Simulation summary

1. monoclinic KClO₃ in P2₁/m: PET-OMat (a learned potential that was trained on PBE), at its own relaxed structure and not DFT's V/N 19 A^3/atom [measured: volume 17.05 Å³/atom (diffraction)]
2. γ'-MoC in P6₃/mmc: revTPSS formation energy per atom 0.0 eV per atom [measured: MoC (phase not stated): formation enthalpy -8.368 kJ/mol (298 K)]
3. paraelectric SbSI: LDA V/N 28 A^3/atom [measured: volume 29.49 Å³/atom (diffraction)]
4. zinc-blende InP: r2SCANh cell length a 5.893 angstrom [measured: a = 5.87 Å (cubic, single crystal)]